Simulation summary

compound & space group & method & result & expt. \\
\hline
trigonal U2MnBa3S9 & P-3m1, trigonal & DFT-HSE06 & calculated lowest direct bandgap 1.75 eV & - \\
monoclinic GeIrS3 & P2_1/m, monoclinic & r2SCAN+rVV10 & calculated Eg 0.00 eV & - \\
monoclinic SmPm2Rb3O6 & C2/m, monoclinic & r2SCAN shifted to the HSE06 gap & long-wavelength refractive index 1.85; optical dielectric constant 3.43; RI at 589 nm 1.88; Δn (long-wavelength limit) 0.077; birefringence Δn at 589 nm 0.084; V-number 37 & - \\
Ca2MoO4F & C2/m & DFT-HSE06 & magnitude of the largest Mo magnetic moment within atomic spheres 0.48 μ_B & - \\
monoclinic SrB3O7H3 & P2_1/c, monoclinic & DFT-r2SCAN & H–O nearest-neighbor distance 0.97 Å; B–O nearest-neighbor distance 1.36 Å; Sr–O nearest-neighbor distance 2.48 Å & - \\
rhombohedral InCaF3 & R3m, rhombohedral & DFT-r2SCAN & DOS effective mass md* of the conduction band 1.2 m0; effective DOS Nc (T = 300 K) 3.2e+19 cm⁻³; E_CB2 − E_CB1 2.33 eV; effective hole mass 2.0 m0; m*_DOS,h 4.5 m0; effective DOS Nv (T = 300 K) 2.4e+20 cm⁻³ & - \\
orthorhombic Sc4BCl6 & Pbam, orthorhombic & DFT-r2SCAN & bulk resistivity times mean free path along the axis where the product is largest 238 ×10⁻¹⁶ Ω m² & - \\
monoclinic LiMoO6As & P2_1, monoclinic & DFT-r2SCAN & average volume per atom 12.6 Å³/atom & volume 12.50 Å³/atom (298 K, diffraction) \\
monoclinic InAuRbCl6 & C2, monoclinic & r2SCAN+rVV10 & valence-band separation Ev1 − Ev2 within the VBM spin channel 0.86 eV & - \\
monoclinic SnGa3Ca2 & Cm, monoclinic & DFT-r2SCAN & formation enthalpy -0.52 eV per atom & - \\
orthorhombic AgCs3O2 & Pnnm, orthorhombic & r2SCAN+rVV10 & calculated Eg 1.93 eV & - \\
tetragonal GaRu3Nb2 & P4/mmm, tetragonal & DFT-r2SCAN & niobium 4d occupation number per atom 4.0; barycentre of the filled part of the Nb 4d band referenced to the Fermi energy -3.59 eV; ruthenium 4d occupation number per atom 7.3; barycentre of the filled part of the Ru 4d band referenced to the Fermi energy -3.31 eV; gallium 4s occupation number per atom 1.0; barycentre of the filled part of the Ga 4s band referenced to the Fermi energy -7.94 eV & - \\
LaAuO2 & P63/mmc & r2SCAN+SOC & spin-orbit-induced spin splitting in the valence band 0.00 meV; k-linear spin-splitting coefficient of the valence band 0.00 eV Å; conduction-electron spin splitting 0.00 meV; spin-splitting parameter α of the conduction band 0.00 eV Å & - \\
LaPdZnSi2 & I-4m2 & DFT-r2SCAN & calculated Eg 0.00 eV & - \\
monoclinic Al2Ti5 & C2/m, monoclinic & DFT-r2SCAN & average net Bader charge per Ti atom 0.44 e; average net Bader charge per Al atom -1.09 e & - \\
cubic Sr3B2N4 & Pm-3m, cubic & DFT-r2SCAN & rate of change of the band gap with pressure 40.8 meV/GPa; calculated V(dE_g/dV) -3.15 eV; bulk modulus (K) 77.2 GPa & - \\
monoclinic PtNiSi2 & P2_1/m, monoclinic & DFT-r2SCAN & C46 -11.1 GPa & - \\
hexagonal Fe2CeH6 & P6/mmm, hexagonal & DFT-r2SCAN & cerium 5d occupation number per atom 2.0; barycentre of the filled part of the Ce 5d band referenced to the Fermi energy -4.47 eV; cerium 4f occupation number per atom 1.2; barycentre of the filled part of the Ce 4f band referenced to the Fermi energy -0.61 eV; iron 3d occupation number per atom 6.8; barycentre of the filled part of the Fe 3d band referenced to the Fermi energy -3.30 eV & - \\
Zr4Co3Rh & R-3m & DFT-r2SCAN & unscreened free-electron (Drude) plasma energy 4.11 eV; energy of the lowest-lying plasmon 13.75 eV; percentage of solar radiation absorbed by an opaque slab 46 %; daylight transmittance of a 10 nm film 27 %; hyperbolic window width 0.00 eV; absorptive part ε2 of the interband dielectric function averaged from 800 to 2500 nm 26 & - \\
hexagonal Pt3Mg2Y3 & P6_3/mcm, hexagonal & DFT-r2SCAN & interband contribution to ε2 at 0.5 eV 74; interband contribution to ε2 at 0.75 eV 53; interband contribution to ε2 at 1 eV 44; interband contribution to ε2 at 1.25 eV 36; interband contribution to ε2 at 1.5 eV 26; interband contribution to ε2 at 2 eV 15 & - \\
Sc2PdGa & P4/mmm & DFT-r2SCAN & interband contribution to ε2 at 3 eV 9.1; interband contribution to ε2 at 5 eV 13 & - \\
monoclinic SbAs2Se6 & C2/c, monoclinic & r2SCAN+rVV10 & DOS at the Fermi level (SOC included) 0.28 per eV per atom & - \\
monoclinic Mn2HgCuO6 & C2/m, monoclinic & r2SCAN+U & DOS effective mass md* of the conduction band 2.9 m0; effective DOS Nc (T = 300 K) 1.2e+20 cm⁻³; gap to the next-higher conduction band in the same spin channel 0.37 eV; effective hole mass 3.5 m0; m*_DOS,h 3.8 m0; effective DOS Nv (T = 300 K) 1.8e+20 cm⁻³ & - \\
monoclinic BiGaBa4 & C2/c, monoclinic & DFT-r2SCAN & average Bader volume of Ba 41.2 Å^3; average Bader volume of Ga 47.9 Å^3; average Bader volume of Bi 66.7 Å^3 & - \\